crystal & space group & case & experiment & method & remark & result \\
\hline
intermetallic HfTaTc$_2$ & Fm$\bar{3}$m & - & - & r2SCAN meta-GGA & - & plasma frequency anisotropy ω$_p$,mid/ω$_p$,max along the principal axes 1; solar-weighted absorptance of a planar surface 43 %; visible light transmittance of a film 200 nm thick 0.00 %; −ε$_1$/ε$_2$ at 555 nm 0.00; reflectivity at 555 nm 52 %; 555 nm reflectivity contrast between light polarizations 0 points \\
LaMnSbO$_6$ & P312 & - & - & r2SCAN meta-GGA & - & phonon mean free path at 50% cumulative lattice thermal conductivity at 300 K (BTE, r2SCAN) 28.8 nm; Γ$_{4ph}$/Γ$_{total}$ of heat-carrying phonons at 300 K (r2SCAN, BTE) 4.7 % \\
CuC$_2$N$_3$ (copper(I) dicyanamide) & Cmcm & - & - & r2SCAN with independent particles and HSE06's gap, where absorption reaches 1 per μm & by direct transitions alone, 0.29 eV above the indirect gap & E(α = 1 μm⁻¹) 3.80 eV \\
intermetallic Fe$_9$Co$_7$ & Pm$\bar{3}$m & - & - & r2SCAN meta-GGA & - & magnetization M 2.41 μ_B/atom \\
Cu3In2AlSe6 & C2 & - & - & Boltzmann equation in r2SCAN & - & lattice thermal conductivity anisotropy κ$_{max}$/κ$_{min}$ at 300 K (r2SCAN) 1.07; smallest principal value of the lattice thermal conductivity tensor at 300 K calculated with the r²SCAN functional 4.31 W/m-K; mode-averaged phonon linewidth normalized by frequency at 300 K with the r2SCAN meta-GGA 2.8 %; average κ$_L$ at 300 K (BTE, r2SCAN) 4.50 W/m-K \\
Ge$_2$TeS$_2$ & Cc & - & - & r2SCAN+rVV10 & - & average volume per atom 32.5 Å³/atom \\
iron gallium germanide (Fe$_3$GaGe$_2$) & P6/mmm & (20$\bar{2}$1) surface plane & - & r2SCAN meta-GGA & - & work function Φ 4.47 eV \\
molybdenum silicide (Mo$_2$Si) & I4/mcm & - & - & r2SCAN meta-GGA & - & line resistivity at 8 nm linewidth and 300 K (square cross-section, r2SCAN with any spin-orbit coupling correction) 26.9 micro-ohm cm; electron Drude lifetime τ$_D$ at T = 300 K from r2SCAN, with spin–orbit correction if any 6.0 fs; r2SCAN Ziman electron-phonon resistivity at 77 K, SOC-corrected where applicable 4.53 micro-ohm cm; r2SCAN plasma energy including any spin-orbit correction 4.85 eV; temperature coefficient of the phonon-limited resistivity at 300 K (r2SCAN, with any spin-orbit correction) 0.375 % per K; resistivity anisotropy ρ$_{max}$/ρ$_{min}$ (r2SCAN, with any spin-orbit correction) 2.36 \\
yttrium bismuth telluride (Y$_4$Bi$_3$Te) & I4/mmm & - & - & r2SCAN meta-GGA & - & 633 nm reflectivity contrast between light polarizations 1 points \\
BaMn4Cl12 & Im-3 & - & - & r2SCAN+DMFT at 600 K with no U on the anions & - & DMFT optical conductivity integrated up to 0.5 eV, normalized to the band-structure value 54 %; DMFT luminous transmittance of a 10 nm thick metallic film 81 %; solar absorptance α$_s$ of the smooth metallic surface (DMFT) 87 %; DMFT-calculated linear absorption coefficient for 633 nm light 10.4 per μm; R(633 nm) from DMFT 13 %; paramagnetic band gap in the DMFT optical calculation 0.0 eV \\
stibnite diantimony trisulfide & - & - & - & a thermal average over PBEsol's bands (fitted to HSE06's, with spin-orbit coupling) & - & m*$_h$,cond (HSE06 bands) 0.747 m_e \\
intermetallic InAlBi$_2$ & I$\bar{4}$2d & - & - & r2SCAN meta-GGA & - & shear modulus 21 GPa; Young's modulus (Y) 54 GPa \\
barium iron fluoride (BaFeF$_4$) & Cmc2$_1$ & (0 1 0) surface plane & - & r2SCAN meta-GGA & - & specific surface energy 0.37 J m⁻² \\
SmSbO$_4$ (samarium orthoantimonate) & P2$_1$/c & - & - & r2SCANh & 4f levels left out & calculated E$_g$ 4.21 eV \\
scandium tungsten oxide (Sc$_2$WO$_6$) & P4$_2$/mnm & (1 1 0) surface plane & - & r2SCAN meta-GGA & - & ionisation energy 7.36 eV \\
lead indium oxide (PbIn$_2$O$_5$) & Pnma & - & - & r2SCAN meta-GGA & - & shear modulus 40 GPa; Young's modulus (Y) 109 GPa \\
zinc-blende gallium(III) antimonide & - & - & formation enthalpy -0.217 eV/atom (298 K) & r2SCAN meta-GGA & - & ΔE$_f$ -0.23 eV per atom \\
intermetallic Cu$_2$ZrGa & P6$_3$/mmc & - & - & r2SCAN meta-GGA & - & average volume per atom 15.1 Å³/atom \\
barium silver germanide (BaAgGe) & Imm2 & - & - & r2SCAN meta-GGA & - & shear modulus 23 GPa; Young's modulus (Y) 59 GPa \\
spinel cadmium thioindate & - & - & volume 22.48 Å³/atom (diffraction) & r2SCAN meta-GGA & - & average volume per atom 23.2 Å³/atom \\
NaGaTe2 & I4/mcm & - & - & HSE06 hybrid DFT & - & calculated direct band gap 1.04 eV \\
strontium praseodymium aluminum oxide (SrPrAl$_3$O$_7$) & Cmm2 & - & - & r2SCAN meta-GGA & - & ΔE$_f$ -3.42 eV per atom \\
Tm2Zn17 & R-3m & - & - & phonons alone in r2SCAN, at 300 K & - & electron λ$_{mfp}$ (300 K, r2SCAN) 11.7 nm \\
intermetallic Cu$_4$HgIn & F$\bar{4}$3m & - & - & Meep, on r2SCAN & - & wire-grid polarizer extinction ratio at 365 nm 21.0 dB; transmission of the wire grid at 365 nm 67 % \\